Simulation summary

[PBE] cubic PtSi (platinum silicide) in F-43m: incompressibility = 123 GPa
[r²SCAN+D3(BJ)] rock-salt strontium telluride: incompressibility = 36 GPa; vs lab value: bulk modulus = 39.5 GPa (powder)
[PET-OMat-S (machine-learned potential)] wurtzite BP in P63mc: incompressibility = 157 GPa; vs lab value: BP (F-43m): bulk modulus = 175 GPa (polycrystal, 298 K)
[PET-OMat-S (machine-learned potential)] orthorhombic RuV4TaO12 in Cmmm: incompressibility = 202 GPa
[AM05] trigonal Cu2InGaO4 in P-3m1: incompressibility = 142 GPa
[vdW-DF] simple cubic antimony, R-3m symmetry prior to optimization: incompressibility = 45 GPa; vs lab value: Sb (R-3m): bulk modulus = 38.3 GPa (298 K)
[PBE] TiO2 in P3221: incompressibility = 74 GPa; vs lab value: TiO2 (tetragonal): bulk modulus = 210.6 GPa (single crystal, 293 K, Reuss value from single-crystal elastic constants)
[PET-MAD-S 1.6 (machine-learned potential)] tetragonal Cu2NI in I-4m2: incompressibility = 74 GPa
[PET-OMat-S (machine-learned potential)] orthorhombic NbRu2IrO8 in Cmm2: incompressibility = 238 GPa
[vdW-DF] tetragonal LiSb in P4/mmm: incompressibility = 37 GPa
[MACE-MPA-0 (machine-learned potential)] hexagonal CoSc2SnO6 in P-6m2: incompressibility = 153 GPa
[PET-MAD-S 1.6 (machine-learned potential)] orthorhombic HfZrH4 in Imma (remark: doubtful: it relaxed to a cell whose proportions differ from the given one's by over 8%): incompressibility = 105 GPa